We ran LDA on Cd$_2$Mg$_2$S$_3$Se [P3m1, no. 156] and found that its calculated smallest direct gap is 1.151 eV.

We ran PBEsol on ScCoC2 [Amm2] (remark: without LO-TO splitting) and found that its highest zone-center phonon frequency is 1360 cm-1.

We ran r2SCAN on BaKO$_6$WY [F-43m, no. 216] (remark: doubtful) and found that its hole mass (harmonic mean over directions) is 1.679 m_e.

We ran mBEEF on Mg4TeSe3 [Pm-3m] (+2% biaxial strain in the (111) plane) and found that its energy relative to the unstrained cell is 6.981 meV/atom and its mean in-plane stress, positive in tension is 2.558 GPa.

When C$_2$CsCu [P4$_2$/mmc, no. 131] is calculated with PET-MAD-S 1.6 (machine-learned potential), the volume is 28.2 Å³/atom.

When GaIn$_3$Se$_2$Te$_2$ [R3m, no. 160] (+1.5% shear, axes [1-100] and [11-20]) is calculated with r2SCAN+D3(BJ) (remark: without LO-TO splitting), the highest zone-center phonon frequency is 244 cm-1.

When PbGe5 [P3m1] is calculated with LDA, the volume is 24.3 Å³/atom.

When 1T-HfS2 [P-3m1] is calculated with r2SCAN+D3(BJ) (remark: without LO-TO splitting), the highest zone-center phonon frequency is 339 cm-1. Experimentally, it has a highest zone-centre phonon of 338 cm⁻¹ (Raman at room temperature).

When Mn$_3$S$_2$Te$_2$Zn [R3m, no. 160] (in the Cd$_3$ZnS$_2$Te$_2$ lattice) is calculated with HSE06, the mean distance to the nearest neighbour is 2.551 Å and the mean distance from the Mn site to its 4 nearest neighbours is 2.669 Å.

We ran HSE06 on AsGaIn$_3$P$_3$ [Cm, no. 8] ((001) biaxial strain, ε = +2.4%) and found that its calculated smallest direct gap is 0.859 eV, its energy relative to the unstrained cell is 10.52 meV/atom and its mean in-plane stress, positive in tension is 2.757 GPa.

We ran PBEsol on MgNa$_2$Se$_4$Sn [I-4, no. 82] (at 0.5 GPa) (remark: without LO-TO splitting) and found that its highest zone-center phonon frequency is 310 cm-1.

When SnNb4Ge5 [R3m] is calculated with r2SCAN, the volume is 19.4 Å³/atom.

We ran MGGAC on N$_2$SrTi [P4/nmm, no. 129] and found that its calculated band gap is 1.42 eV. In experiments on it, the band gap is 1.63 eV (polycrystal, optical absorption edge).

When ZrZnGe2 [P4/nmm] is calculated with PBEsol, the phonon-limited resistivity at 300 K is 28.9 μΩ cm.

We ran SOGGA11 on FeSi-type RuSi [P213] (-0.5% uniaxial strain along [110]) and found that its calculated smallest direct gap is 0.300 eV. In the lab, unstrained RuSi (P213) shows a band gap of 0.26 eV (electrical transport).

When C$_2$V$_3$Zn [P6$_3$/mmc, no. 194] is calculated with HSE06, the density of states within about 0.4 eV of the Fermi level is 0.379 states/eV per atom, the shear modulus (Hill average) is 148.4 GPa, the Young's modulus (Hill average) is 358.7 GPa, the elastic constant C11 is 444.8 GPa, the elastic constant C12 is 102.0 GPa and the elastic constant C13 is 112.0 GPa.